Computed values

cubic LaCr7O12 in Im-3, No. 204 was studied in r2SCAN meta-GGA (remark: the magnetic order is undecided), where its maximum local magnetic moment equals 2.52 μB, its saturation magnetization equals 0.87 T and its ferromagnetic stabilization energy relative to the lowest competing magnetic order equals -2 meV per magnetic atom. Within r2SCAN+rVV10, cubic MnPo in F-43m, No. 216 is found to have a maximum local magnetic moment of 4.40 μB, a saturation magnetization of 0.00 T and a ferromagnetic stabilization energy relative to the lowest competing magnetic order of -80 meV per magnetic atom. Within r2SCAN meta-GGA, orthorhombic Hf3V in Cmcm, No. 63 is found to have a maximum local magnetic moment of 2.26 μB, a saturation magnetization of 0.00 T, an abs((N_↑ − N_↓)/(N_↑ + N_↓)) at E_F of 0.00 % and a ferromagnetic stabilization energy relative to the lowest competing magnetic order of -43 meV per magnetic atom. Within r2SCAN meta-GGA, tetragonal MnAg4 in I4/m, No. 87 is found to have a maximum local magnetic moment of 4.32 μB, a saturation magnetization of 0.60 T, an abs((N_↑ − N_↓)/(N_↑ + N_↓)) at E_F of 15 % and a ferromagnetic stabilization energy relative to the lowest competing magnetic order of 65 meV per magnetic atom. Within r2SCAN meta-GGA, orthorhombic Gd3RuO7 in Cmc21, No. 36 (remark: the magnetic order is undecided) is found to have a maximum local magnetic moment of 6.87 μB, a saturation magnetization of 0.56 T and a ferromagnetic stabilization energy relative to the lowest competing magnetic order of -12 meV per magnetic atom. orthorhombic Mn2PdO6 in Pbcn, No. 60 was studied in r2SCAN+U, where its maximum local magnetic moment equals 2.54 μB, its saturation magnetization equals 0.00 T and its ferromagnetic stabilization energy relative to the lowest competing magnetic order equals -14 meV per magnetic atom. Within r2SCAN meta-GGA, RuSb3 in Im-3 (remark: the magnetic order is undecided) is found to have a maximum local magnetic moment of 0.08 μB, a saturation magnetization of 0.02 T, an abs((N_↑ − N_↓)/(N_↑ + N_↓)) at E_F of 3 % and a ferromagnetic stabilization energy relative to the lowest competing magnetic order of 0.0 meV per magnetic atom. Within r2SCAN+U, AlCrV2O8 in C2/m is found to have a maximum local magnetic moment of 2.32 μB, a saturation magnetization of 0.00 T and a ferromagnetic stabilization energy relative to the lowest competing magnetic order of -1 meV per magnetic atom. Zr2TiCl6 in P63/m was studied in r2SCAN+U+rVV10, where its maximum local magnetic moment equals 1.19 μB, its saturation magnetization equals 0.00 T and its ferromagnetic stabilization energy relative to the lowest competing magnetic order equals -1 meV per magnetic atom. Within OFR2, inverse Heusler Fe2CoGa is found to have a maximum local magnetic moment of 2.57 μB, a saturation magnetization of 1.38 T, an abs((N_↑ − N_↓)/(N_↑ + N_↓)) at E_F of 40 % and a ferromagnetic stabilization energy relative to the lowest competing magnetic order of 76 meV per magnetic atom. Experiment gives Fe2CoGa (L2_1, Fm-3m) a saturation moment per atom of 1.27 μB. CrRhF6 in R-3 was studied in r2SCAN+U, where its maximum local magnetic moment equals 2.41 μB, its saturation magnetization equals 0.38 T and its ferromagnetic stabilization energy relative to the lowest competing magnetic order equals 2 meV per magnetic atom. Within r2SCAN+rVV10, monoclinic Au3NbTe4 in P2/m, No. 10 is found to have a maximum local magnetic moment of 0.74 μB, a saturation magnetization of 0.00 T, an abs((N_↑ − N_↓)/(N_↑ + N_↓)) at E_F of 0.00 % and a ferromagnetic stabilization energy relative to the lowest competing magnetic order of -33 meV per magnetic atom. cubic SrBiTi2O6 in Fm-3m, No. 225 was studied in r2SCAN meta-GGA (remark: the magnetic order is undecided), where its maximum local magnetic moment equals 0.10 μB, its saturation magnetization equals 0.03 T, its abs((N_↑ − N_↓)/(N_↑ + N_↓)) at E_F equals 8 % and its ferromagnetic stabilization energy relative to the lowest competing magnetic order equals 0.0 meV per magnetic atom. orthorhombic copper metagermanate (CuGeO3) in Pmma, No. 51 was studied in HSE06 hybrid DFT (remark: the magnetic order is undecided), where its maximum local magnetic moment equals 0.76 μB and its saturation magnetization equals 0.00 T. cubic Fe3Rh in Pm-3n, No. 223 was studied in r2SCAN meta-GGA, where its maximum local magnetic moment equals 2.99 μB, its saturation magnetization equals 2.16 T, its abs((N_↑ − N_↓)/(N_↑ + N_↓)) at E_F equals 41 % and its ferromagnetic stabilization energy relative to the lowest competing magnetic order equals 204 meV per magnetic atom. Experiment gives Fe0.75Rh0.25 (alloy) a saturation moment per atom of 2.39 μB (0 K). Within r2SCAN meta-GGA, hexagonal TiNb3O6 in P6322, No. 182 (remark: the magnetic order is undecided) is found to have a maximum local magnetic moment of 0.73 μB, a saturation magnetization of 0.10 T and a ferromagnetic stabilization energy relative to the lowest competing magnetic order of 1 meV per magnetic atom. monoclinic ZnNiP2O7 in P21/c, No. 14 was studied in r2SCAN+U, where its maximum local magnetic moment equals 1.74 μB, its saturation magnetization equals 0.00 T and its ferromagnetic stabilization energy relative to the lowest competing magnetic order equals -1 meV per magnetic atom. Within DFT (PBEsol), orthorhombic iron monoboride (FeB) in Pnma, No. 62 is found to have a maximum local magnetic moment of 1.13 μB, a saturation magnetization of 0.84 T, an abs((N_↑ − N_↓)/(N_↑ + N_↓)) at E_F of 79 % and a ferromagnetic stabilization energy relative to the lowest competing magnetic order of 30 meV per magnetic atom. Experiment gives it an ordered moment of 1.1 μB (for Fe, 4 K, magnetisation) and a saturation moment per atom of 0.56 μB (FeB type, bulk magnetic measurements). triclinic BaNi7Co6O18 in P-1, No. 2 was studied in r2SCAN+U, where its maximum local magnetic moment equals 1.67 μB, its saturation magnetization equals 0.00 T and its ferromagnetic stabilization energy relative to the lowest competing magnetic order equals -31.6 meV per magnetic atom. Within r2SCAN+U, monoclinic ordered NiTa0.25Nb0.75SbO6 in P2, No. 3 is found to have a maximum local magnetic moment of 1.71 μB. Within r2SCAN+U, monoclinic dinickel trioxide (Ni2O3) in C2/m, No. 12 is found to have a maximum local magnetic moment of 1.65 μB, a saturation magnetization of 0.00 T and a ferromagnetic stabilization energy relative to the lowest competing magnetic order of -64 meV per magnetic atom. tetragonal vanadium(IV) sulfide (VS2) in I-4m2, No. 119 was studied in r2SCAN meta-GGA, where its maximum local magnetic moment equals 1.04 μB, its saturation magnetization equals 0.21 T, its abs((N_↑ − N_↓)/(N_↑ + N_↓)) at E_F equals 100 % and its ferromagnetic stabilization energy relative to the lowest competing magnetic order equals 25 meV per magnetic atom. tetragonal LiFe2CrRh2O8 in P43212, No. 96 was studied in r2SCAN+U, where its maximum local magnetic moment equals 3.73 μB, its saturation magnetization equals 0.56 T and its ferromagnetic stabilization energy relative to the lowest competing magnetic order equals -61 meV per magnetic atom. Within r2SCAN+U, rhombohedral MnZr(BO3)2 in R-3, No. 148 is found to have a maximum local magnetic moment of 4.33 μB, a saturation magnetization of 0.00 T and a ferromagnetic stabilization energy relative to the lowest competing magnetic order of -1 meV per magnetic atom.